Computed values

1. ScInO3 (R3c), at 12 GPa: PBEsol (remark: without LO-TO splitting) highest zone-center phonon 679 cm-1
2. Ca₃Pb (Pm3̄m), under biaxial strain of -2% in the (110) plane: MS2 (remark: doubtful: the average over energy may be far from the value at the Fermi level itself, and can even change the other way) density of states within about 0.2 eV of the Fermi level 0.244 states/eV per atom, mean Fermi velocity 1.783 10⁵ m/s
3. MgTaO₃ (Pm3̄m): SCAN formation energy -2.42 eV/atom
4. Pb₂SnNb₃O₉ (P3̄m1), under uniaxial strain of -1% in the [112̄0] direction: PET-OMAD-S (machine-learned potential) volume 13.2 Å³/atom
5. MoAs (I4₁md): PW91 density of states within about 0.2 eV of the Fermi level 0.735 states/eV per atom, mean Fermi velocity 3.301 10⁵ m/s
6. CSi7 (Amm2): r2SCAN volume 17.4 Å³/atom
7. Ag₃Cu₃SnSb (Pmm2), 16 GPa: PBE volume 15.3 Å³/atom
8. BP (P6̄m2): r²SCAN+rVV10 calculated band gap 0.83 eV [measured: BP (F-43m): band gap 2.0 eV (298 K)]
9. monoclinic NaOH: HSE06@PBE calculated band gap 4.58 eV
10. cubic perovskite LaAlO₃, under biaxial strain of +0.75% in the (001) plane: GW (G0W0@PBE) calculated smallest direct gap 4.850 eV [measured: unstrained LaAlO3 (R-3c): band gap 5.6 eV (single crystal, optical measurement)]
11. ordered CuIn₀.₇₅Al₀.₂₅O₂ (C2/m), under biaxial strain of +1.5% in the (001) plane: PBEsol calculated smallest direct gap 0.624 eV
12. SrMgH4 (Cmc21), at 2 GPa: r²SCAN+D3(BJ) volume 11.6 Å³/atom